At the GGA-PBEsol level, Bi substituting for Si (next to 3 Mo, 5 Si and 2 W) in WMoSi4 [P21/m] (12.5% Bi) shows a density of electronic states g(E) within roughly 0.4 eV on either side of the Fermi level of 0.244 states/eV per atom.
At the GGA-PBEsol level, a B-for-Si substitution (4-fold site) in Si2CGe [P3m1] (substitution level 1/18) shows a cell length a of 3.387 angstrom, a lattice parameter c of 5.919 angstrom, an avg. dopant–NN distance of 1.661 angstrom and a lattice volume change on a per-atom basis of -2.527 %.
According to GGA-PBEsol, a (10-10)-oriented surface of wurtzite AlP [P63mc] (t_film = 16.7 Å) has an average nearest-neighbor distance of 2.340 angstrom, an extent of the slab's atomic coordinates along the surface normal of 14.90 angstrom and a min. internuclear distance of 2.254 angstrom.
At the SevenNet-l3i5 (machine-learned potential) level, ordered CoP0.5As0.5 [Pmn21] shows a volume of 12.4 Å³/atom.
According to GGA-PBE, a Sb-for-Zn substitution (site 1 of 2) in ordered Cd0.5Zn0.5S [P3m1] (substitution level 1/8) (remark: doubtful: it includes the strain energy of another functional's geometry) has a ΔE_sub of 3.12 eV.
According to PET-OMAD-S (machine-learned potential), Nb3CN2 [Amm2] has an E_f of -0.94 eV per atom.
According to DFT-LDA, a (11-20)-oriented surface of InBAs2 [R3m] (t_film = 5.7 Å) has a calculated E_gap of 0.42 eV.
According to MS2, ordered Mg0.5Cd0.5Se [I-42d] has a calculated maximum gap around the Fermi energy of 2.086 eV and a calculated E_LUMO − E_HOMO of 2.086 eV.
Experimentally, undoped ZnS (2H, P63mc) has a band gap of 3.91 eV (2 K, gap at Gamma). According to PBE+D4, a neutral S vacancy in wurtzite ZnS [P63mc] (36-atom supercell) has a calculated maximum gap around the Fermi energy of 2.036 eV and a calculated E_LUMO − E_HOMO of 2.036 eV.
According to SevenNet-0 (machine-learned potential), the (110) surface of MnFeNi2 [Pmmm] (6.0 Å film) (remark: not the ground state) has a surface energy σ of 1.46 J/m².
According to DFT-LDA, Br substituting for Te (site 1 of 3) in Sb4Se3Te3 [Pm] (1 in 12) (remark: doubtful: it includes the strain energy of another functional's geometry) has a ΔE_sub of -0.71 eV.
When AgMg (Pm-3m) is measured, the C11 is 85.35 GPa (beta', single crystal, 200 K), the C12 is 56.35 GPa (single crystal, 300 K, ultrasonic pulse-echo) and the C44 is 47.55 GPa (beta', single crystal, 300 K). At the PET-MAD-S 1.6 (machine-learned potential) level, B2 AgMg shows a polycrystalline shear modulus in the Voigt-Reuss-Hill approximation of 28.71 GPa, an isotropic Young's modulus in the Voigt–Reuss–Hill (VRH) scheme of 75.11 GPa, a C11 of 80.17 GPa, a C12 of 57.74 GPa, a C44 of 52.79 GPa and a Poisson's ratio νH in the Hill approximation of 0.308.
At the PBE+D3(BJ) level, a (11-20)-oriented surface of α-AlLiO2 (t_film = 4.2 Å) shows a CBM depth below vacuum of 2.75 eV.
At the GGA-PBEsol level, a (100)-oriented surface of SnHfS4 [P21] (t_film = 6.2 Å) shows a surface energy σ of 0.26 J/m².
According to GGA-PBEsol, a (11-20)-oriented surface of ordered In0.2Al0.8P [R3m] (t_film = 3.9 Å) has a surface energy σ of 0.73 J/m².
At the r2SCAN+D3(BJ) level, BiSbSeTe2 [P2/m] shows an E_f of -0.27 eV per atom.
In experiments on NbP (I41md), the band gap is 0 eV (a metal, no gap). At the PBEsol0 level, NbP [I41md] shows a calculated E_gap of 0.00 eV.
At the GGA-PBE level, a neutral Nb vacancy in ordered Ta0.75Nb0.25N [Cmm2] (32-atom supercell) shows an average outward breathing displacement of the defect's nearest neighbours of 0.094 angstrom and a maximum host-atom displacement of 0.138 angstrom.
According to GGA-PBEsol, Ge substituting for Al in GaAlNP [R3m] (1 in 7) has a density of electronic states g(E) within roughly 0.4 eV on either side of the Fermi level of 0.126 states/eV per atom.
According to PBE+D3(BJ), a neutral S interstitial in 2H-MoS2 [P63/mmc] (24-atom cell, S-rich) has a formation enthalpy of 2.74 eV.
At the DFT-LDA level, a (11-20)-oriented surface of CoYO3 [R-3c] (t_film = 5.3 Å) shows a surface energy σ of 1.51 J/m².
According to HSE06 hybrid DFT, a neutral Ga antisite on the In site in GaInSSe [P-6m2] (32-atom supercell) has a calculated maximum gap around the Fermi energy of 1.551 eV and a calculated E_LUMO − E_HOMO of 1.551 eV.
At the GGA-PBE level, a (010)-oriented surface of AlScInYN4 [Cm] (t_film = 3.5 Å) shows a CBM depth below vacuum of 2.51 eV.
At the GGA-PBEsol level, a (11-20)-oriented surface of Al2NP [P3m1] (t_film = 8.7 Å) shows a CBM depth below vacuum of 4.03 eV.